Calculations on Hf2Nb9Tc [Pmm2] with phonons alone in r²SCAN, at 300 K yield an electron λ_mfp (300 K, r2SCAN) of 2.1 nm. With DFT-PBEsol, we obtain for the (310) facet of ordered Hf0.75Ti0.25N [Pm-3m] a surface energy of 2.18 J/m^2. With DFT (r2SCAN), we obtain for AgScS2 [I4_1/amd] a ΔHf of -1.38 eV per atom. With DFT (r2SCAN), we obtain for YMg3Si4 [Amm2] a D_calc of 2.87 g/cm³, an E_compound − E_competing phases of 190 meV per atom, an E_coh of 3.66 eV per atom and a density of states at the Fermi energy of 0.39 per eV per atom. With a model fitted to full electron-phonon transport (PBEsol, on bands fitted to HSE06's), we obtain for delafossite CuInO2 (carriers: electrons) an n-type PF_max (averaged over directions, model fitted to full electron-phonon matrix elements) of 6.5 μW/(cm K²). Calculations on Na2PdH4 [I4/mmm] with GW (G0W0@r²SCAN) yield a calculated band-gap energy of 4.34 eV. Calculations on rock-salt YTe with DFT (LDA) yield an atomic volume of 27.4 Å^3/atom. As measured, YTe (Fm-3m) has a volume of 28.57 Å³/atom (diffraction). Calculations on BaCoN [Pnma] (temperature: 300) with Boltzmann equation in r²SCAN yield an average frequency-normalised phonon broadening at 300 K at the r2SCAN level of 1.8 %. With DFT (r2SCAN), we obtain for Ta6SnGe [Pm-3] an atomic volume of 17.8 Å^3/atom. With r²SCAN+U, we obtain for Mn2InO5 [Pbam] a bulk elastic modulus of 159 GPa. Calculations on TlAg4In3S8 [P-4m2] with r²SCAN+rVV10 yield a bulk elastic modulus of 62 GPa. Calculations on In3Te2S [Imm2] with DFT (r2SCAN) yield a net magnetization of 0.00 μB per atom. With r²SCAN+D4, we obtain for WSiTe [P4/nmm] an atomic volume of 19.8 Å^3/atom. With Boltzmann equation in r²SCAN+U, with Zr's mass set to 183.8, we obtain for ZrW3O8 [P3m1] (temperature: 300, mass of: Zr, mass: 183.8) an interband tunnelling share of the lattice thermal conductivity at 300 K (Boltzmann equation, r²SCAN+U, modified mass for one element) of 1.75 %, a 4ph share of the total scattering rate of heat-carrying phonons at 300 K (r2SCAN+U phonon BTE, mass substitution on one element) of 3.4 %, a mean free path above which phonons carry half of the heat at 300 K (Boltzmann transport equation, r²SCAN+U, altered mass for one element) of 73.7 nm, an a-axis lattice thermal conductivity at 300 K (BTE, r2SCAN+U, atomic mass of one element modified) of 13.27 W/m-K, a b-axis κL at 300 K (r2SCAN+U, phonon BTE, one element's mass altered) of 13.27 W/m-K and a phonon thermal conductivity in the c direction at 300 K from the BTE with r2SCAN+U force constants and an artificial mass for one element of 8.53 W/m-K. With DFT (r2SCAN), we obtain for Be10O7N2 [R3m] a net magnetization of 0.00 μB per atom. With DFT (r2SCAN), we obtain for Pb3BiNiNb3O13 [Pc] (temperature: 300) a fractional four-phonon contribution to the inverse lifetime of heat-carrying phonons at 300 K from Boltzmann transport theory at the r2SCAN level of 21.6 % and a cutoff MFP giving half of the total lattice thermal conductivity at 300 K by the BTE with the r2SCAN meta-GGA of 1.2 nm. With PBE0, we obtain for Cs3TaO4 [P63mc] an εs of 6.8. Calculations on Tb4CoFeAlCrO12 [P-1] with hybrid DFT (HSE06) (remark: 4f levels left out) yield a calculated minimum vertical gap between the valence and conduction bands of 3.19 eV and a calculated Eg (with SOC) of 3.14 eV. With DFT (r2SCAN), we obtain for ZnHf2Zr3Ta2O16 [P-1] a ΔHf of -3.36 eV per atom. With r²SCAN+rVV10, we obtain for the (11-20) facet of NaLi2Ga9Sn3P12 [P3m1] a surface energy of 1.06 J/m^2. With r²SCAN+rVV10, we obtain for the (100) facet of RaPo [Fm-3m] an IP of 4.33 eV. With DFT (r2SCAN), we obtain for PtGe2P2 [P2_1/c] a D_calc of 7.54 g/cm³, an E_compound − E_competing phases of 172 meV per atom, an E_coh of 4.35 eV per atom and a density of states at the Fermi energy of 0.10 per eV per atom. Calculations on HfTaCN [R-3m] with r²SCAN, from the optical spectrum yield a Drude plasma frequency of 6.92 eV. With the bands' velocities (r²SCAN, with PBEsol's spin-orbit correction), we obtain for ScHfZrN3 [Imm2] (spin-orbit: if heavy) an unscreened plasma frequency (r2SCAN, spin-orbit corrected where applicable) of 6.99 eV. With DFT (r2SCAN), we obtain for Rb3Ag [P2_1/m] an atomic volume of 66.2 Å^3/atom. With r²SCAN+rVV10, we obtain for defect chalcopyrite ZnGa2Se4 [I-4] a ΔHf of -0.76 eV per atom. Calculations on BaSnGeAs2 [P4_2mc] (temperature: 300, bands: hse06, carriers: electrons, doping: 19) with strained cells' stresses (r²SCAN) yield a longitudinal modulus used as AMSET input of 78 GPa. Calculations on HfNb2Cu [C2/m] (no spin) with DFT (r2SCAN) yield a D_calc of 10.23 g/cm³, an E_coh of 5.84 eV per atom and a density of states at the Fermi energy of 1.007 per eV per atom. With r²SCAN+U, we obtain for Sr7Mn4O15 [I4/mmm] a bulk elastic modulus of 145 GPa. With r²SCAN, from the Fermi surface, we obtain for SnP [I4mm] a direction-averaged plasma frequency of 7.40 eV. Calculations on Li4PbTe3 [R-3m] with r²SCAN+rVV10 yield a net magnetization of 0.00 μB per atom. With HSE06+D3, we obtain for PO2F [Pna21] (remark: relaxed again to a b axis 12% shorter than its try's) a highest Γ-point phonon frequency without LO–TO splitting (HSE06) of 1409 1/cm, a HSE06-calculated ratio of the strongest infrared line's strength to the summed strength of all lines of 28 %, a HSE06 IIR of the most intense line of 649 km/mol per formula unit, a summed intensity of all IR-active modes per unit volume with the HSE06 hybrid functional of 45.71 km/mol per Å³ and a HSE06 frequency of the most intense IR mode of 995 1/cm.